First-principles data

| Formula | Symmetry | Case | Method | Remark | Result | experiment |
|---|---|---|---|---|---|---|
| TiGeN2O | Cc | +2.25% shear strain between [001] and [100] | DFT (r2SCAN) | - | theoretical min. direct gap 3.078 eV | - |
| α-quartz silica | P3_221 | -3% biaxial strain in the (0001) plane | PBEsol+D3(BJ) | - | E(ε) − E(0) 7.041 meV/atom; average in-plane stress (tensile positive) -2.920 GPa | - |
| Ni2GeSi | Pmn2_1 | +2% uniaxial strain along [100] | DFT (r2SCAN) | - | density of states N(E) averaged over approximately EF ± 0.2 eV 0.258 states/eV per atom | - |
| Sc4InBP6 | P3m1 | - | DFT (PBEsol) | - | electron band mass 0.71 m_e | - |
| TaV3O8 | Cmmm | - | SevenNet-l3i5 (machine-learned potential) | - | bulk modulus B0 207 GPa | - |
| LiPdGa2 | Fm-3m | at 5 GPa | DFT (r2SCAN) | - | volume per atom 13.6 Å3/atom | LiPdGa2 (Fm-3m) at ambient pressure: volume = 13.87 Å³/atom (diffraction) |
| Ti3PtSi4 | Pm | -0.75% biaxial strain in the (010) plane | DFT (PBE) | - | volume per atom 14.8 Å3/atom | - |
| niobium monocarbide | P6_3/mmc | - | DFT (r2SCAN) | - | heat of formation -0.63 eV atom⁻¹ | NbC (Fm-3m): formation enthalpy = -0.7198 eV/atom (298 K) |
| LaBiRu2O6 | R32 | at 7.5 GPa | SCAN | - | density of states N(E) averaged over approximately EF ± 0.2 eV 0.406 states/eV per atom; spin polarization near the Fermi level -99.32 %; maximum atom-resolved spin moment 0.753 μ_B | - |
| FeGe2Te2Se | P1 | - | PET-OMat-S (machine-learned potential) | not the ground state | bulk modulus B0 30 GPa | - |
| TiMo2SnSe8 | C2/m | - | SevenNet-0 (machine-learned potential) | - | heat of formation -0.66 eV atom⁻¹ | - |
| YMg2 | P6/mmm | - | DFT (PBEsol) | - | heat of formation -0.08 eV atom⁻¹ | YMg2 (P63/mmc): formation enthalpy = -42.61 kJ/mol, or -0.1472 eV/atom (calorimetry) |
| ScBa2NbO6 | P4/mmm | - | DFT (PBE) | - | volume per atom 14.3 Å3/atom | - |
| BaSrSn2S6 | Imm2 | - | DFT (PBEsol) | - | heat of formation -1.05 eV atom⁻¹ | - |
| Tl2ZnVF7 | Ima2 | - | DFT (r2SCAN) | - | net magnetization 0.18 μB per atom | - |
| cadmium tin arsenide | R3m | - | PET-OMAD-S (machine-learned potential) | - | heat of formation -0.04 eV atom⁻¹ | CdSnAs2 (I-42d): formation enthalpy = -60.7 kJ/mol |